DFT results

monoclinic C6Cl4O2 (P2_1/c)
functional: HSE06+D3
mean atomic volume: 18 Å³/atom
measured: volume = 17.01 Å³/atom (100 K, diffraction)